First-principles data

In the lab, bulk Cs2PtI6 (Fm-3m) shows an optical gap of 1.3 eV (powder, UV-vis-NIR with integrating sphere). the cubic Cs<sub>2</sub>PtI<sub>6</sub> (111) surface (space group Fm-3m) (19.5 Å film) was studied in HSE06@PBE, where its calculated minimum vertical band gap equals 1.458 eV.
the trigonal GaAl<sub>3</sub>N<sub>3</sub>P (11-20) surface (space group P3m1) (8.3 Å film) was studied in revPBE, where its calculated minimum vertical band gap equals 0.752 eV.